Simulation summary

compound  symmetry  system  method  remark  result  expt.
wurtzite InN  P63mc, No. 186  -  HSE06  -  calculated E_gap 0.60 eV  band gap 0.7 eV (approximate)
Mn1 O1  R-3m, No. 166  neutral Va_O defect, cell size N_atoms = 28  GGA-PBE  doubtful  total spin moment per cell 0.000 μB  -
C38-type MnAlGe  -  -  SevenNet-0 (machine-learned potential)  -  formation enthalpy -0.24 eV per atom  -
ordered ZnSe0.2Te0.8  R3m, No. 160  (11-20) face, 4.2 Å slab  WC  -  calculated direct band gap 2.771 eV  -
ordered NaTa0.5Nb0.5O3  R3, No. 146  -  GGA-PBE  -  static dielectric constant 64.3  -
ordered Ta0.5Nb0.5As2  Cm, No. 8  (010) face, 8.4 Å slab  r²SCAN  -  specific surface energy 1.71 J/m²  -
As1 In3 Sb2  Cm, No. 8  neutral Va_Sb defect, (001) biaxial strain ε = +2.25%, 30-atom cell, relative to the pure elements  PET-MAD-S 1.6 (machine-learned potential)  -  energy of formation 2.59 eV  -
β-SrSi2  I41/amd, No. 141  neutral Va_Sr defect, cell size N_atoms = 30  GGA-PBE  -  average outward relaxation of the first-neighbor shell around the defect -0.040 Å; maximum host-atom displacement 0.098 Å  -
MnP-type NiGe  -  -  r²SCAN  -  formation enthalpy -0.26 eV per atom  -
IrCo2  Immm  (100) surface, 5.1 Å film  GGA-PBEsol  doubtful  D(E) averaged from about 0.2 eV below to about 0.2 eV above E_F 2.389 states/eV per atom  -
Al1 Mg1  R-3m, No. 166  (11-20) face, 9.2 Å slab  GGA-PBEsol  -  D(E) averaged from about 0.2 eV below to about 0.2 eV above E_F 0.413 states/eV per atom  -
rock-salt NaCl  Fm-3m  (110) surface, 15.8 Å film  PBE+D4  -  E_vac − E_VBM 6.27 eV  NaCl (Fm-3m): ionisation energy 8.54 eV (photoelectric threshold)
N3 Sc2 Y1  I4/mmm, No. 139  (110) face, 4.6 Å slab  AM05  -  electron affinity χ 2.37 eV  -
Al4 N6 Sc1 Y1  Cm, No. 8  -  MACE-MPA-0 (machine-learned potential)  -  volume per atom 10.2 A^3/atom  -
ordered Sn0.5Ge2Si0.5N4  C2/m, No. 12  Ga_Ge defect (4-fold site), 1 out of 8  GGA-PBEsol  doubtful: the moment doesn't fit the electron count, so bands are partly filled on this k-mesh  total spin moment per cell 0.862 μB; maximum spin magnetic moment on a single atom 0.082 μB  -
B11 Mo18 P1  Amm2, No. 38  -  r²SCAN  -  unit cell dimension a 9.495 Å; cell length b 8.519 Å; lattice constant c 8.584 Å  -
N3 Nb1 Ti1 Zr1  C2, No. 5  -  SCAN  -  D(E) averaged from about 0.4 eV below to about 0.4 eV above E_F 0.392 states/eV per atom  -
TiSi  Cmmm  (010) surface, 10.3 Å film  r²SCAN  -  D(E) averaged from about 0.2 eV below to about 0.2 eV above E_F 0.633 states/eV per atom  -
S1 Se1 W1  P-3m1, No. 164  neutral Va_S defect, pure-element reservoirs, 24-atom supercell  GGA-PBE  doubtful: it includes the strain energy of another functional's geometry  energy of formation 3.16 eV  -
beta-GaS  P63/mmc, No. 194  -  HSE06@PBE  -  calculated E_gap 2.25 eV  band gap 2.53 eV (beta polytype, hexagonal, 300 K, photomodulated reflectance)
La4 Mg1 O1 S6  P63mc, No. 186  -  GGA-PBE  -  unit cell dimension a 9.552 Å; lattice constant c 6.841 Å  -
Bi1 Te2 Tl1  -  (11-20) thin film, thickness of about 11 Å, with substitution of the outermost Bi by Sb  GGA-PBEsol  -  average nearest-neighbor distance 3.075 Å; distance between the outermost atomic planes 8.987 Å; shortest interatomic distance between a substituted site and the remainder of the film 2.904 Å  -
H2NiSO5  C2/c  -  GGA-PBE  -  maximum spin magnetic moment on a single atom 1.637 μB  -
ordered TiTa0.5Nb0.5Si4  Cm, No. 8  neutral Nb_Ti defect, pure-element reservoirs, 24-atom supercell  vdW-DF2  doubtful: it includes the strain energy of another functional's geometry  energy of formation 0.86 eV  -
Sb2Te3  R-3m  sheet, 3 layers  PBE+D3(BJ)  -  E_vac − E_VBM 4.56 eV  -
Ag1 Cr1 Se4 Zr1  P2/m, No. 10  -  GGA-PBE  -  maximum spin magnetic moment on a single atom 2.758 μB  -
Mn1 P1 V1  P4/nmm, No. 129  (100) face, 8.7 Å slab  WC  doubtful  D(E) averaged from about 0.2 eV below to about 0.2 eV above E_F 0.892 states/eV per atom; near-E_F spin polarization -4.30 %; maximum spin magnetic moment on a single atom 2.992 μB  -
ordered Sn0.5Si0.5O2  P2, No. 3  -  r2SCAN+D3(BJ)  doubtful: it includes the strain energy of another functional's geometry  formation enthalpy -2.26 eV per atom  -
Al1 As2 Ga2 P1  P3m1, No. 156  neutral Al_As defect (next to 3 Al and 1 Ga), pure-element reservoirs, 24-atom supercell  vdW-DF2  doubtful: it includes the strain energy of another functional's geometry  energy of formation 2.66 eV  -
Hf1 O4 Sn1  I41md, No. 109  -  GGA-PBEsol  -  formation enthalpy -2.67 eV per atom  -
Mo1 Nb1  Cmmm, No. 65  (010) face, 6.9 Å slab  GGA-PBE  -  D(E) averaged from about 0.2 eV below to about 0.2 eV above E_F 1.140 states/eV per atom  -
SnZrS2Se2  P3m1  neutral Sn-on-Se antisite (next to 3 Sn), 24-atom cell, from the pure elements  r2SCAN+D3(BJ)  -  energy of formation 2.00 eV  -